Computed values

We ran PBEsol+U on Ba2TiMnO6 (Fm-3m) (remark: not the ground state) and found that its largest local magnetic moment (spin contribution) is 2.986 μB.
We ran rev-vdW-DF2 on Li2Co3F8 (R-3m) and found that its largest local magnetic moment (spin contribution) is 2.659 μB.
We ran PBEsol on CuCrHfSe4 (P2/m) and found that its largest local magnetic moment (spin contribution) is 2.816 μB.
When Ni2GeO4F2 (Pnma) is calculated with r2SCAN+rVV10, the largest local magnetic moment (spin contribution) is 0.891 μB.
We ran r2SCAN on FeHfNb2O8 (P2) and found that its largest local magnetic moment (spin contribution) is 3.650 μB.
We ran PBE+U on Ba2NiWO6 (Fm-3m) and found that its largest local magnetic moment (spin contribution) is 1.810 μB. In experiments on it, the ordered moment is 2.3 μB (perovskite, for Ni, neutron diffraction).
When NaFe5O8 (R-3m) is calculated with PBE+U, the largest local magnetic moment (spin contribution) is 4.240 μB.
We ran TASK on MnPS3 (C2/m) and found that its largest local magnetic moment (spin contribution) is 4.418 μB. In experiments on it, the ordered moment is 4.43 μB (for Mn, by neutron diffraction).
We ran PBE+U on GdOs2C2 (Fddd) and found that its largest local magnetic moment (spin contribution) is 6.930 μB.
When Cs2VOF5 (Cmcm) is calculated with PBE+U, the largest local magnetic moment (spin contribution) is 0.000 μB.
When MnSb2Se4 (C2/m) (ferromagnetic configuration) is calculated with rVV10, the largest local magnetic moment (spin contribution) is 4.196 μB.
We ran r2SCAN on Sr2In3MnO8 (P2_1) and found that its largest local magnetic moment (spin contribution) is 3.660 μB.
When CrI2 (P21) (+4.5% biaxial strain in the (010) plane) is calculated with HSE06, the largest local magnetic moment (spin contribution) is 3.834 μB. Experimentally, unstrained CrI2 (Cmc21) has an ordered moment of 2.95 μB (for Cr, 8 K, time-of-flight neutron powder diffraction).
We ran PBE+U on MnFeV4O12 (C2) and found that its largest local magnetic moment (spin contribution) is 4.560 μB.
When Li3CuF6 (Pna2_1) is calculated with PBE, the largest local magnetic moment (spin contribution) is 1.068 μB.
When CsGeVO4 (Pnma) is calculated with PBE+U, the largest local magnetic moment (spin contribution) is 1.860 μB.
We ran optB86b-vdW on a nanosheet of CoMnBr4 and found that its largest local magnetic moment (spin contribution) is 4.293 μB.
When SrPbNd4O8 (Amm2) (+1.5% (010) biaxial strain) is calculated with PBE, the largest local magnetic moment (spin contribution) is 2.887 μB and the mean in-plane stress (negative in compression) is 2.712 GPa.
When Y4MnIn (F-43m) is calculated with PBE, the largest local magnetic moment (spin contribution) is 2.670 μB.
We ran r2SCAN on LiFe5O4F8 (Cmmm) and found that its largest local magnetic moment (spin contribution) is 4.140 μB.
When VTaO4 (Cmc21) (on the lattice of ScTaO4) is calculated with PBE, the largest local magnetic moment (spin contribution) is 1.773 μB.
When MnZn4S5 (P3m1) is calculated with PBE0, the largest local magnetic moment (spin contribution) is 4.484 μB.
When EuBi2Nb2O9 (Cmc2_1) is calculated with PBE+U, the largest local magnetic moment (spin contribution) is 6.670 μB.
We ran PBE on TiFe2Sn3Bi (Pnma) and found that its largest local magnetic moment (spin contribution) is 2.030 μB.
When Mg4Ni6O13 (Fmm2) is calculated with r2SCAN, the largest local magnetic moment (spin contribution) is 1.860 μB.
When RbFe2TaO6 (Imm2) is calculated with r2SCAN, the largest local magnetic moment (spin contribution) is 3.980 μB.
We ran PBE+U on LiTl2VF6 (C2/c) and found that its largest local magnetic moment (spin contribution) is 1.900 μB.
When Sr2NiMoO6 (Fm-3m) is calculated with PBE, the largest local magnetic moment (spin contribution) is 1.599 μB. As measured, Sr2NiMoO6 (I4/m) has an ordered moment of 1.88 μB (for Ni, at 20 K, by neutron diffraction, on a powder).
We ran r2SCAN on Rb3VTi7O17 (Cm) and found that its largest local magnetic moment (spin contribution) is 1.780 μB.
When Hf10VSb5 (I422) is calculated with PBE, the largest local magnetic moment (spin contribution) is 0.000 μB.
We ran PBEsol on MnCr2O4 (I4_1md) (biaxially strained by +3% in the (100) plane, cell otherwise fixed) and found that its largest local magnetic moment (spin contribution) is 4.275 μB and its mean in-plane stress (negative in compression) is 10.89 GPa.
We ran HSEsol on La2FeVS6 (Fm-3m) and found that its largest local magnetic moment (spin contribution) is 3.643 μB.